Sr2HgB2O6 in R-3m, -1% biaxial strain in the (0001) plane
functional: LAK
remark: doubtful
hole mass (harmonic mean over directions): 1.321 m_e

TiZrSiGe in Pm, +1.6% uniaxial strain along [010]
functional: DFT (PBEsol)
density of states within about 0.4 eV of the Fermi level: 0.407 states/eV per atom
energy relative to the unstrained cell: 2.234 meV/atom
uniaxial stress, positive in tension: 2.719 GPa

Zr4CN3 in Cmmm, +2% uniaxial strain along [001]
functional: DFT (PBE)
lattice constant a: 6.503 Å
lattice constant b: 9.220 Å
lattice constant c: 3.337 Å
density: 6.954 g/cm³
mean distance to the nearest neighbour: 2.301 Å
shortest distance from Zr to its first shell of neighbours: 2.290 Å

Au2Y in I4/mmm
functional: DFT (PBE)
density of states within about 0.2 eV of the Fermi level: 0.375 states/eV per atom
mean Fermi velocity: 6.321 10⁵ m/s

rocksalt LiBr, at 6 GPa
functional: rSCAN
computed smallest direct gap: 6.644 eV
expt.: LiBr (NaCl structure, Fm-3m) at ambient pressure: band gap 7.95 eV

FeCo3 in Pm-3m, on the lattice of Pt3Fe
functional: SevenNet-l3i5 (machine-learned potential)
remark: without LO-TO splitting
top optical phonon: 100 cm⁻¹

Si2GeSn in P-4m2, +1% biaxial strain in the (110) plane
functional: PET-MAD-S 1.6 (machine-learned potential)
energy relative to the unstrained cell: 1.620 meV/atom
mean in-plane stress, positive in tension: 1.030 GPa

Bi4S3Te3 in R3m
functional: DFT-LDA
remark: doubtful: it includes the strain energy of another functional's geometry
energy of formation: -0.37 eV per atom

K2HF in P4/mmm, +3% biaxial strain in the (110) plane, other dimensions held
functional: DFT (PBEsol)
mean distance to the nearest neighbour: 2.711 Å
shortest distance from H to its first shell of neighbours: 2.711 Å
longest distance from H to its first shell of neighbours: 2.792 Å

Zr3Ge3N8 in C2, +1% biaxial strain in the (100) plane
functional: r2SCAN meta-GGA
lattice constant a: 9.618 Å
lattice constant b: 7.632 Å
lattice constant c: 6.860 Å
density: 5.571 g/cm³
mean distance to the nearest neighbour: 1.894 Å
shortest distance from Zr to its first shell of neighbours: 2.019 Å

AlYLu2O6 in I4/m
functional: revPBE
remark: doubtful: it includes the strain energy of another functional's geometry
energy of formation: -2.95 eV per atom

6H-SiC in P63mc
functional: DFT (PBEsol)
lattice constant a: 3.081 Å
lattice constant c: 15.12 Å
density: 3.216 g/cm³
mean distance to the nearest neighbour: 1.886 Å
shortest distance from C to its first shell of neighbours: 1.885 Å
longest distance from C to its first shell of neighbours: 1.895 Å
expt.: a = 3.08, c = 15.1 Å (α, 298 K), density 3.22 g/cm³ (6H, ceramic, 298 K, hot-pressed SiC-N grade, minor sintering additives, about 0.6 wt% O)

MoSeS in P-3m1
functional: r²SCAN+D3(BJ)
computed smallest direct gap: 0.839 eV

TiPtSi in Pnma, on the lattice of ZrPtSi
functional: PET-MAD-S 1.6 (machine-learned potential)
lowest optical phonon at the zone centre (negative if imaginary): 55.40 cm⁻¹

Zr2Se3S in Cm, +0.5% biaxial strain in the (100) plane
functional: DFT-LDA
remark: doubtful: the gap is so narrow that the bands may be crossed or inverted
computed band gap: 0.10 eV

NiFeN in P4/mmm, +1% biaxial strain in the (001) plane
functional: DFT (PBE)
density of states within about 0.2 eV of the Fermi level: 0.760 states/eV per atom
mean Fermi velocity: 2.604 10⁵ m/s
spin polarisation near the Fermi level: -10.99 %
largest spin moment on one atom: 2.309 μB
energy relative to the unstrained cell: 2.079 meV/atom
mean in-plane stress, positive in tension: 4.083 GPa

Ti3O5 in C2/m, +1% biaxial strain in the (100) plane
functional: DFT (PBE)
density of states within about 0.4 eV of the Fermi level: 0.412 states/eV per atom

Ga3Al2As5 in R3m
functional: DFT (PBEsol)
lattice constant a: 4.007 Å
lattice constant c: 49.05 Å
density: 4.658 g/cm³
mean distance to the nearest neighbour: 2.452 Å

SnAuY in F-43m, on the lattice of ScAuSn
functional: WC
remark: doubtful: the gap is so narrow that the bands may be crossed or inverted
computed band gap: 0.09 eV

PbHfO3 in Pm-3m, on the lattice of PbTiO3
functional: DFT-LDA
computed smallest direct gap: 2.411 eV
expt.: unstrained PbHfO3 (perovskite, Pbam): band gap 3.4 eV (optical measurement)

In2S3 in R-3m, -1.5% biaxial strain in the (0001) plane
functional: PET-OMat-S+D3(BJ) (machine-learned potential)
lowest optical phonon at the zone centre (negative if imaginary): -60.60 cm⁻¹

WTiSi4 in Amm2
functional: DFT (PBE)
density of states within about 0.2 eV of the Fermi level: 0.528 states/eV per atom

Zn2Pb2SSe3 in Pm
functional: DFT (PBE)
remark: doubtful
volume: 25.6 Å³ per atom

Na2TaNbO6 in R-3
functional: r2SCAN meta-GGA
remark: doubtful: it includes the strain energy of another functional's geometry
energy of formation: -2.85 eV per atom

NbZrPb2O6 in P4/mmm, +2.4% shear strain between [110] and [001]
functional: DFT (PBE)
remark: doubtful: the cells may differ in a second way, such as a distortion that only some of them made, so their differences needn't come from the stated change
density of states within about 0.2 eV of the Fermi level: 0.319 states/eV per atom

NiAu2ScO4 in P-3m1
functional: DFT (PBE)
remark: not the ground state
net moment: 0.12 μB per atom

TaTiGaO6 in P4_2nm, at 7.5 GPa
functional: DFT (PBE)
volume: 10.7 Å³ per atom

H2Mg2SiO5 in Imm2
functional: revTPSS
mean electron mass: 0.46 electron masses

MoBiCrSb3 in Pm
functional: DFT (PBEsol)
volume: 23.1 Å³ per atom

Pb2Sn2S2TeSe in Pmm2
functional: MACE-MPA-0 (machine-learned potential)
energy of formation: -0.43 eV per atom

SnSe, sheet, +1.5% biaxial strain in its plane
functional: DFT-LDA
lowest optical phonon at the zone centre (negative if imaginary): 44.69 cm⁻¹

Sn4Pt in Ccce, +3% uniaxial strain along [001], other dimensions held
functional: MS2
density of states within about 0.2 eV of the Fermi level: 0.301 states/eV per atom